Simulation summary

Crystal & Space group & Method & Shear modulus [GPa] & Young's modulus [GPa] & Poisson ratio & Density [g/cm³] & Hydrostatic bulk modulus [GPa] & Universal anisotropy index & measured \\
\hline
Sc3Zr3In & P63/m & r²SCAN & 30.2 & 79.9 & 0.32 & 5.28 & 74.3 & 0.16 & - \\
NaBa$_3$Nd$_3$Si$_6$O$_{20}$ & Ama2 & r²SCAN & 44.1 & 114 & 0.29 & 4.47 & 91.9 & 0.06 & - \\
beryllium selenide BeSe & P4$_2$/mnm & r²SCAN & 38.7 & 98.6 & 0.28 & 4.06 & 72.5 & 0.46 & BeSe (sphalerite, F-43m): density = 4.315 g/cm³; BeSe (zinc blende (B3), F-43m): bulk modulus = 92.2 GPa (powder, 300 K) \\
zirconium molybdenum carbide Zr$_4$MoC$_5$ & R$\bar{3}$m & r²SCAN & 179 & 434 & 0.21 & 6.96 & 252 & 0.04 & - \\
CrVAs2 & No. 26 & r²SCAN & 76.8 & 181 & 0.18 & 6.41 & 94.7 & 0.62 & - \\
strontium copper oxide SrCu$_2$O$_3$ & Cmmm & r²SCAN & 52.3 & 135 & 0.29 & 5.51 & 89.6 & 3.3 & - \\
barium dysprosium manganese oxide BaDy$_2$MnO$_5$ & Pnma & r²SCAN+U & 67.3 & 173 & 0.29 & 7.81 & 134 & 0.45 & - \\
CaAlO(BO$_3$) & Ccc2 & r²SCAN & 29.7 & 80.6 & 0.36 & 2.61 & 93.4 & 1.6 & - \\
SrMg2Pt3 & P6/mmm & r²SCAN & 50.4 & 130 & 0.29 & 10.3 & 104 & 0.08 & - \\
YRh6Ge3Si & P-6m2 & r²SCAN & 89.7 & 235 & 0.31 & 9.53 & 204 & 0.15 & - \\
lanthanum ruthenium silicide La$_2$Ru$_2$Si & C2/c & r²SCAN & 23.3 & 64.4 & 0.38 & 7.81 & 80.7 & 1.8 & - \\
intermetallic Ti$_6$Pt$_7$Al$_{16}$ & Fm$\bar{3}$m & r²SCAN & 75.2 & 194 & 0.29 & 7.70 & 153 & 0.40 & - \\
CuC3NH4I & P-1 & r²SCAN+rVV10 & 9.0 & 23.2 & 0.29 & 3.30 & 16.0 & 3.8 & - \\
CaCu5-type YCu$_5$ & P6/mmm & r²SCAN & 47.4 & 126 & 0.33 & 7.74 & 123 & 0.06 & - \\
intermetallic BaPdInGa & R3m & r²SCAN & 21.4 & 56.4 & 0.32 & 6.58 & 50.0 & 0.17 & - \\
tantalum gallium arsenide Ta$_5$Ga$_2$As & Fmmm & r²SCAN & 94.8 & 246 & 0.30 & 14.1 & 200 & 0.48 & - \\